{"formula": "perovskite CsCaF3", "case": "-2% biaxial strain in the (001) plane", "xc": "GGA-PBEsol", "E_strain [meV atom⁻¹]": 6.159, "direction-averaged in-plane stress σip (positive for tension) [GPa]": -2.759}
{"formula": "monoclinic ZrBr4", "sg": "P2/c", "case": "+3% biaxial strain in the (001) plane, other dimensions held", "xc": "r²SCAN+D3(BJ)", "mean NN distance [Å]": 2.553, "shortest Br–X distance (X in the first shell) [Å]": 2.482, "maximum distance from Br to its first-shell neighbors [Å]": 2.836}
{"formula": "MnPt", "sg": "P4/mmm", "xc": "PBE+rVV10L", "magnetic moment per atom [μB/atom]": 0.00}
{"formula": "rocksalt ZnO", "sg": "Fm-3m", "observed": "ZnO (P63mc): volume 11.90 Å³/atom (298 K, diffraction)", "xc": "r²SCAN+rVV10", "mean atomic volume [Å³/atom]": 9.7}